When Mg2MoInO6 (space group R3) (biaxial ε∥ = +2%, (0001) plane) is calculated with PBEsol+U, the maximum spin magnetic moment on a single atom is 1.060 μB.

We ran evGW0@r2SCAN on BaCaZr2O6 (space group P4/mmm) (on the lattice of BaCaTi2O6) and found that its calculated lowest direct bandgap is 5.496 eV.

When BaSrZn6In (space group P-3m1) (P-3m1 configuration, 0% heteroatomic pairs) is calculated with BLYP, the density of electronic states g(E) within roughly 0.4 eV on either side of the Fermi level is 0.479 states/eV per atom.

We ran SevenNet-0 (machine-learned potential) on CrMnPt6 (space group P4/mmm) (biaxial ε∥ = -1%, (110) plane) and found that its atomic volume is 15 Å3/atom.

When Ag2SiTe3 (space group Imm2) is calculated with r2SCAN, the longest Te bond length in the first coordination shell is 2.798 Å.

We ran HSE06+BSE on CBrAs (space group R3m) (biaxial ε∥ = -0.5%, (0001) plane) and found that its lowest direct exciton binding energy is 2.636 eV and its lowest bright exciton energy is 3.305 eV.

We ran PBEsol on Fe4GaAlN2 (space group P-6m2) and found that its atomic volume is 10 Å3/atom.

When SrSnO3 (space group Imma) (pressurized to 2.5 GPa) is calculated with PET-MAD-S 1.6 (machine-learned potential), the atomic volume is 13 Å3/atom. As measured, SrSnO3 (Pnma) at ambient pressure has a volume of 13.13 Å³/atom (diffraction).